First-principles data

B2 ZrOs was studied in the RPA on formation and cohesion (on r2SCAN's orbitals) (remark: from hcp Zr), where its RPA-calculated E_form equals -0.58 eV per atom.

Within r2SCAN meta-GGA, Nb8 O14 Ra1 in Pbam is found to have a total magnetic moment per atom of 0.00 μB per atom.

Within a fit to the RPA's screening (on r2SCAN's bands), SrSn3S4 in Pm is found to have a range-separation parameter of 1.22 Å⁻¹.

Hf1 O8 Zr3 in I-42m was studied in HSE06 hybrid DFT, where its computed smallest valence-to-conduction band separation at the same k-point equals 5.88 eV and its computed electronic band gap Eg with SOC included equals 5.83 eV.

Experimentally, MgTe (P63mc) has a volume of 32.42 Å³/atom (diffraction). MgTe in F-43m was studied in r2SCAN meta-GGA, where its volume equals 33.8 Å³/atom.

In experiments on BiMg2VO6 (Cmcm), the density is 5.093 g/cm³ (single crystal, calculated from X-ray cell, single-crystal X-ray diffraction). BiMg2VO6 in Pnma was studied in r2SCAN meta-GGA, where its mass density equals 5.10 g cm⁻³, its energy above the convex hull of competing phases equals 5 meV per atom and its crystal binding energy relative to isolated atoms equals 5.21 eV per atom.

Within r2SCAN meta-GGA, SrBi2O4 in C2/m is found to have a computed E_gap of 3.18 eV.

Al8 Ca1 Mg3 in P3m1 was studied in r2SCAN meta-GGA, where its volume equals 19.0 Å³/atom.

Within RPBE, Au3 Ga8 Tb3 in Immm is found to have a H adsorption energy (RPBE) of -0.258 eV.

Within r2SCAN+rVV10, I4 Na1 Sb1 in P2/c is found to have a bulk modulus of 12 GPa.

RbNb3O8 in P21/m was studied in DD-RSH-CAM with spin-orbit coupling, where its computed bandgap difference (lowest direct − fundamental, DD-RSH-CAM) equals 0.09 eV.

Within HSE06 hybrid DFT, LiBaP in P63/mmc is found to have a computed E_gap of 1.68 eV.

Within HSE06 hybrid DFT, Mg3 S4 Zn1 in P-43m is found to have a computed smallest valence-to-conduction band separation at the same k-point of 4.12 eV.

TaFe2B2 in P4/mbm was studied in r2SCAN meta-GGA, where its maximum magnetic moment on an individual atom equals 2.12 μB, its saturation magnetization equals 0.00 T, its abs((N_↑ − N_↓)/(N_↑ + N_↓)) at EF equals 0.00 % and its FM stabilisation energy against the most favourable competing order equals -39 meV per magnetic atom.

Within HSE06 hybrid DFT, K4HfO4 in P-1 is found to have a computed E_gap of 4.36 eV.

Within r2SCAN meta-GGA, As1 K1 O3 (001) in P2_12_12_1 is found to have an E_vac − E_VBM of 6.79 eV.

Within r2SCAN+rVV10, Cu2 Te2 Y7 in Imm2 (remark: the magnetic order is undecided) is found to have a maximum magnetic moment on an individual atom of 0.16 μB, a saturation magnetization of 0.00 T, an abs((N_↑ − N_↓)/(N_↑ + N_↓)) at EF of 0.00 % and a FM stabilisation energy against the most favourable competing order of -1 meV per magnetic atom.

Hf3 N2 Zn1 in P6_3/mmc was studied in r2SCAN meta-GGA, where its mass density equals 12.31 g cm⁻³, its energy above the convex hull of competing phases equals 103 meV per atom, its crystal binding energy relative to isolated atoms equals 6.37 eV per atom and its D(EF) equals 0.53 per eV per atom.

Pt2 Sb2 Sn1 Te1 in P2_1 was studied in r2SCAN meta-GGA, where its bulk modulus equals 107 GPa.

Within r2SCAN meta-GGA, Ba1 Pd5 Sn3 (021) in Cmcm is found to have a surface energy σ of 0.99 J m-2.

Al1 Cu1 S1 Te1 in Cc was studied in r2SCAN+rVV10, where its mass density equals 4.68 g cm⁻³, its energy above the convex hull of competing phases equals 43 meV per atom and its crystal binding energy relative to isolated atoms equals 4.01 eV per atom.

Within r2SCAN meta-GGA, Co4 Fe3 Ga1 in P4/mmm is found to have a total magnetic moment per atom of 1.87 μB per atom.

Within r2SCAN meta-GGA, the (104) surface of ThMn2Ge2 in I4/mmm is found to have a surface energy σ of 1.36 J m-2.

Within GGA-PBEsol, the (10-10) surface of Sc2RuAl3 in P63/mmc is found to have a surface energy σ of 1.54 J m-2.

Within r2SCANh, Al7SbTe16O44 in P1 is found to have a computed E_gap of 3.41 eV.

YCoW2O8 in P2 was studied in r2SCAN+U (remark: the magnetic order is undecided), where its total magnetic moment per atom equals 0.00 μB per atom.

Experimentally, B2 Ru1 (Pmmn) has a density of 7.567 g/cm³ (X-ray). B2 Ru1 in Pmmn was studied in r2SCAN meta-GGA, where its mass density equals 7.58 g cm⁻³, its energy above the convex hull of competing phases equals -14 meV per atom, its crystal binding energy relative to isolated atoms equals 6.54 eV per atom and its D(EF) equals 0.18 per eV per atom.

Bi2Ge2S5 in P-3m1 was studied in r2SCAN+D4, where its mass density equals 5.65 g cm⁻³ and its energy above the convex hull of competing phases equals 90 meV per atom.

The (100) surface of BiInS in Pnma was studied in HSE06, as a correction to r2SCAN+rVV10, where its ionization potential from the HSE06 hybrid functional equals 5.98 eV and its depth of the HSE06 conduction band minimum below the vacuum level equals 4.96 eV.

In experiments on Cu2 Ge1 S2 Se2 Zn1 (alloy, I-4), the band gap is 1.69 eV (film, external quantum efficiency edge). Within an optimally tuned hybrid with spin-orbit coupling, Cu2 Ge1 S2 Se2 Zn1 in Pmn2_1 is found to have a computed E_gap of 1.61 eV.

FeCoSi2 in P21 was studied in r2SCAN meta-GGA, where its mass density equals 6.63 g cm⁻³, its energy above the convex hull of competing phases equals -12 meV per atom, its crystal binding energy relative to isolated atoms equals 5.08 eV per atom and its D(EF) equals 0.14 per eV per atom.

Ru2 Sb1 Sc1 (210) in Fm-3m was studied in r2SCAN meta-GGA, where its surface energy σ equals 2.14 J m-2.